When In5AlP4As2 in P3m1, #156 (+2.4% (0001) biaxial strain, out-of-plane dimension fixed) is calculated with DD-RSH-CAM, the calculated lowest direct band-gap energy E_dir is 1.025 eV. We ran evGW0@PBEsol on cadmium yttrium selenide (CdY4Se7) in Cm, #8 and found that its calculated lowest direct band-gap energy E_dir is 2.149 eV. We ran DFT-HSE06 on lithium bismuth sulfide (LiBiS2) in R-3m, #166 ((0001) plane strained biaxially by +0.75%) and found that its calculated lowest direct band-gap energy E_dir is 1.991 eV. We ran DFT-HSE06 on In2Ga2PAs3 in R3m, #160 (P = 4 GPa) and found that its calculated lowest direct band-gap energy E_dir is 0.852 eV. When HfTiSi2S8 in I-4m2, #119 (under uniaxial strain of -2.25% in the [100] direction) is calculated with PBE0, the calculated lowest direct band-gap energy E_dir is 2.819 eV. We ran PBE0 on magnesium lanthanum mercury phosphide (Mg2LaHgP3) in P6_3/mmc, #194 and found that its calculated lowest direct band-gap energy E_dir is 1.291 eV. We ran WC on indium aluminum nitride (InAlN2) in R3m, #160 ((10-10) plane strained biaxially by -0.8%) and found that its calculated lowest direct band-gap energy E_dir is 0.768 eV. Experiment gives Al0.5In0.5N (alloy, wurtzite, P63mc) an optical gap of 2.56 eV (film, sputtered on sapphire, degenerate n-type 10^20-10^21 cm-3, Burstein-Moss shifted). We ran WC on scandium indium gallium oxide (Sc2InGaO6) in P-3m1, #164 and found that its calculated lowest direct band-gap energy E_dir is 2.119 eV. We ran DFT-HSE06 on chalcopyrite MgGeAs2 and found that its calculated lowest direct band-gap energy E_dir is 1.497 eV. When Cd3GeI8 in R-3m, #166 (+1% (0001) biaxial strain, out-of-plane dimension fixed) is calculated with DFT-HSE06, the calculated lowest direct band-gap energy E_dir is 3.172 eV. When CsRbH2Br4 in I422 is calculated with r2SCAN0+SOC, the calculated lowest direct band-gap energy E_dir is 6.483 eV. When strontium cadmium oxide (SrCdO2) in P4/mmm, #123 (lattice fixed to that of SrCaO2) is calculated with DFT-r2SCAN, the calculated lowest direct band-gap energy E_dir is 0.747 eV. We ran DFT-HSE06 on KNaTeBr4Cl2 in C2, #5 and found that its calculated lowest direct band-gap energy E_dir is 3.461 eV. When CdAlAsSe in R3m, #160 ((0001) plane strained biaxially by -1%) is calculated with DFT-r2SCAN, the calculated lowest direct band-gap energy E_dir is 1.603 eV. We ran HLE17 on CdGaSbSe in R3m and found that its calculated lowest direct band-gap energy E_dir is 0.434 eV. When beta-Si3N4 (under uniaxial strain of -1.5% in the [11-20] direction) is calculated with GFN1-xTB (tight binding), the calculated lowest direct band-gap energy E_dir is 5.292 eV. Experimentally, unstrained Si3N4 (cubic spinel, Fd-3m) has a band gap of 4.8 eV (powder, soft X-ray absorption and emission spectroscopy). When K2ZnZrS4 in P2/m is calculated with DFT-PBEsol, the calculated lowest direct band-gap energy E_dir is 0.816 eV. When Be4Te3O in P-43m, #215 is calculated with rSCAN, the calculated lowest direct band-gap energy E_dir is 0.169 eV. When magnesium gallium lead nitride (MgGa2PbN4) in I-42m, #121 is calculated with DFT-HSE06, the calculated lowest direct band-gap energy E_dir is 1.599 eV. We ran DFT-HSE06 on Mg4Sb2O in I4/mmm, #139 and found that its calculated lowest direct band-gap energy E_dir is 1.388 eV. When MgLi2SiTe4 in I-42m, #121 is calculated with DFT-HSE06, the calculated lowest direct band-gap energy E_dir is 2.261 eV. We ran DD-r2SCANH on AlBN2 in R3m, #160 and found that its calculated lowest direct band-gap energy E_dir is 6.010 eV. When K2HfTeO6 in Fm-3m, #225 (+2.4% [001] uniaxial strain, lateral dimensions fixed) is calculated with B3PW91, the calculated lowest direct band-gap energy E_dir is 4.255 eV. We ran HISS+SOC on cesium rubidium selenide (Cs3Rb5Se4) in Pm, #6 (lattice fixed to that of Cs3Rb5Te4) and found that its calculated lowest direct band-gap energy E_dir is 2.485 eV. When Sc2AsPO6 in R3m, #160 is calculated with optB88-vdW, the calculated lowest direct band-gap energy E_dir is 3.695 eV. We ran MN15 on sodium calcium phosphide (NaCaP) in F-43m, #216 and found that its calculated lowest direct band-gap energy E_dir is 3.808 eV. When Al5AsSb4 in I-4, #82 (P = 1.5 GPa) is calculated with M06-HF, the calculated lowest direct band-gap energy E_dir is 5.994 eV. When 2H delafossite CuAlO2 (P = 8 GPa) is calculated with DFT-HSE06, the calculated lowest direct band-gap energy E_dir is 4.049 eV. We ran DFT-HSE06 on In2GaF5 in I4mm (+2% uniaxial strain along [110], other dimensions held) and found that its calculated lowest direct band-gap energy E_dir is 3.531 eV. When Rb2Au6Se3S in Cm, #8 is calculated with RS-DDH, the calculated lowest direct band-gap energy E_dir is 2.280 eV. When HgMg3S2Te2 in P3m1, #156 is calculated with DFT-HSE06, the calculated lowest direct band-gap energy E_dir is 1.304 eV and the direction-averaged hole mass mh (harmonic mean) is 0.298 m_0. We ran DFT-HSE06 on alpha-AgAlO2 (under uniaxial strain of -0.75% in the [1-100] direction) and found that its calculated lowest direct band-gap energy E_dir is 4.166 eV.